First-principles data

formula; space group; system; measured; method; volume [Å³/atom]
SrLi4Se2Br2; P4/mmm; -; -; r2SCAN meta-GGA; 25.7
Au4PbSnP4; Amm2; at 4 GPa; -; r2SCAN meta-GGA; 20.1
ordered In0.5Ga0.5S; P-6m2; -; -; PBE+D3(BJ); 23.8
SnAlAg; I4mm; -; -; MACE-MPA-0 (machine-learned potential); 20.8
Rb3NbO8; I-42m; -; -; GGA-PBE; 17.8
GeBi2Sb2Te7; P3m1; +1.5% biaxial strain in the (0001) plane; -; rev-vdW-DF2; 32.9
quadruple perovskite Ru4Cu3CaO12; -; -; volume 10.25 Å³/atom (diffraction); SevenNet-l3i5 (machine-learned potential); 10.5
LiH2OBr; Cmcm; -; volume 12.80 Å³/atom (diffraction); PET-OMat-S (machine-learned potential); 12.9
half-Heusler NiLuSb; F-43m; +3.6% biaxial strain in the (111) plane; unstrained NiLuSb (F-43m): volume 20.04 Å³/atom (diffraction); DFT-LDA; 19.9
PbSi2C3; P3m1; -; -; PBEsol+D3; 12.8
ordered Si0.5Ge0.5; P-6m2; +1.6% biaxial strain in the (10-10) plane; -; DFT-LDA; 21.1
AuBr; F-43m; -; AuBr (I41/amd): volume 27.85 Å³/atom (diffraction); SevenNet-0 (machine-learned potential); 30.6
BeZrSi; P6_3/mmc; -0.75% biaxial strain in the (10-10) plane; -; WC; 14.1
NiCoV2Si8; R3m; +1% biaxial strain in the (0001) plane; -; GGA-PBE; 14.3
CuAg3Cl2Br2; R-3m; at 1 GPa; -; GGA-PBE; 21.6
SnNiCu2Se4; I-4; +1% biaxial strain in the (110) plane; -; GGA-PBEsol; 21.6
NbScSr2O6; I4/mmm; -; -; GGA-PBEsol; 13.1
B2NP; R3m; -0.8% biaxial strain in the (0001) plane; -; DFT-LDA; 8.4
NbTi2Hf3N6; Amm2; +4.5% uniaxial strain along [100]; -; GGA-PBEsol; 11.0
Si; C2/m; -; Si (Fd-3m): volume 20.02 Å³/atom (300 K, diffraction); optB86b-vdW; 21.1
TiZrPb2O6; R3m; -; -; MACE-MPA-0 (machine-learned potential); 14.1
Ga3NAs2; P3m1; -; -; DFT-LDA; 18.4
PdPtSi2; P2_1/m; -; -; PET-OMat-S (machine-learned potential); 15.2
In2CaLi; F-43m; -; -; GGA-PBEsol; 23.0